Formula; Space group; Case; experiment; Method; Remark; Result
ordered BaHf0.5Ti0.5O3; P4/mmm, No. 123; -; BaHf0.5Ti0.5O3 (alloy, amorphous): optical gap 4.6 eV (film, spectroscopic ellipsometry); HSE06; doubtful: the cells may differ in a second way, such as a distortion that only some of them made, so their differences needn't come from the stated change; calculated band gap 3.9 eV
Cs2TiCl3Br3; R3m, No. 160; at p = 1.5 GPa; -; HSE06; -; calculated smallest direct gap 2.784 eV
Hf3WGe3Si5; P2, No. 3; -; -; r²SCAN+rVV10; doubtful: it includes the strain energy of another functional's geometry; formation energy -0.3 eV per atom
Lu2Si2O7; C2/m; -2.4% uniaxial strain along [100]; unstrained Lu2Si2O7 (C2/m): optical gap 7.15 eV (10 K, exciton peak in synchrotron VUV luminescence excitation); PBE0@PBE; -; calculated band gap 7.5 eV
YGaP2; P-4m2, No. 115; -; -; revPBE; -; hole mass (harmonic mean over directions) 0.717 m_e
LiMgP; P4/nmm, No. 129; -; -; PET-OMat-S (machine-learned potential); -; elastic constant C44 57.65 GPa
CrAlHfN3; I4mm, No. 107; -; -; PBEsol; -; formation energy -1.2 eV per atom
GeSb2Se2Te2; R3m, No. 160; -; -; PBEsol; doubtful; density of states within about 0.2 eV of the Fermi level 0.192 states/eV per atom
alpha-Cd3TeO6; -; (001)-plane biaxial strain: +2%, cell clamped out of plane; -; HSE06@PBE; -; calculated smallest direct gap 1.932 eV
GaAl4P5; Imm2; -; -; LDA; -; bulk modulus 90 GPa
ordered SnS0.5Se1.5; -; 2D slab; -; PBE; -; ionization energy 6.0 eV
2H-InAs; -; -; InAs (F-43m): volume 27.79 Å³/atom (diffraction); AM05; -; volume 29 Å³ per atom
KScAg4O4; I-4m2; -; -; LDA; doubtful: it includes the strain energy of another functional's geometry; formation energy -1.1 eV per atom
InAl5As6; Cm, No. 8; -; -; HSE06@PBE; -; calculated band gap 1.9 eV
cubic ZrO2; Fm-3m; -; -; LDA; -; lowest optical phonon at the zone centre (negative if imaginary) 267.2 cm⁻¹
NaZn2Ge2; I4/mmm, No. 139; -; -; LDA; -; density of states within about 0.2 eV of the Fermi level 0.183 states/eV per atom
AgCuAl3; P3m1, No. 156; -; -; PBE; -; density of states within about 0.4 eV of the Fermi level 0.280 states/eV per atom
AlN; F-43m; +1.6% uniaxial strain along [111]; unstrained AlN (P63mc): volume 10.43 Å³/atom (diffraction); PW91; -; volume 11 Å³ per atom
TaNb5N6; Pmm2, No. 25; +0.5% equibiaxial strain in (100); -; PBEsol; -; "lattice constant a 2.921 Å; lattice constant b 8.611 Å; lattice constant c 5.093 Å; density 9.456 g/cm³; mean distance to the nearest neighbour 2.215 Å; shortest distance from Ta to its first shell of neighbours 2.213 Å"
MnZnTe2; P-4m2, No. 115; -1.5% equibiaxial strain in (001); -; PBEsol; -; "lattice constant a 4.220 Å; lattice constant c 6.307 Å; density 5.551 g/cm³; mean distance to the nearest neighbour 2.628 Å; shortest distance from Te to its first shell of neighbours 2.622 Å; longest distance from Te to its first shell of neighbours 2.647 Å"
NbBSi2; R3m, No. 160; -; -; PBEsol; -; volume 14 Å³ per atom
ordered Sn0.1Si0.4Ge0.5; R3m, No. 160; +2% equibiaxial strain in (11-20); -; PBE; doubtful: the k-mesh, or the interpolation on it, may be too coarse; density of states within about 0.2 eV of the Fermi level 0.070 states/eV per atom
ordered MgSe0.25Te0.75; P-4m2, No. 115; (100)-plane biaxial strain: +1.5%, cell clamped out of plane; -; MACE-MPA-0 (machine-learned potential); without LO-TO splitting; highest zone-center phonon 268 cm⁻¹
InSn3; Fm-3m; +1.6% uniaxial strain along [111]; -; r²SCAN+rVV10; -; density of states within about 0.2 eV of the Fermi level 0.570 states/eV per atom
ThCoAl4; Cmcm, No. 63; -; -; r²SCAN; -; calculated band gap 0.0 eV
Mo2N; I4_1/amd, No. 141; (001)-plane biaxial strain: +3.6%, cell clamped out of plane; unstrained Mo2N (phase not stated): band gap 0 eV (a metal, no gap); PBE; -; calculated band gap 0.0 eV
K2HgAs; P6_3/mmc, No. 194; +1% equibiaxial strain in (10-10); -; PET-MAD-S 1.6 (machine-learned potential); -; "energy relative to the unstrained cell 0.351 meV/atom; mean in-plane stress, positive in tension 0.192 GPa"
SnGeO4; Cmmm; +5.4% shear strain between [001] and [010]; -; PBEsol; -; "energy relative to the unstrained cell 7.568 meV/atom; shear stress 4.152 GPa"
ZrSiC2; P6_3mc, No. 186; -2.4% equibiaxial strain in (0001); -; HSEsol; -; calculated smallest direct gap 1.443 eV
Fe7Ni; Cmmm, No. 65; -; -; PBE; -; calculated band gap 0.0 eV
rock-salt TiC; Fm-3m; -; -; PBEsol; -; "density of states within about 0.2 eV of the Fermi level 0.150 states/eV per atom; mean Fermi velocity 5.642 10⁵ m/s"
ZrVS4; P-3m1, No. 164; -0.5% equibiaxial strain in (0001); -; PBE+D3(BJ); -; magnetic moment 0.2 μB per atom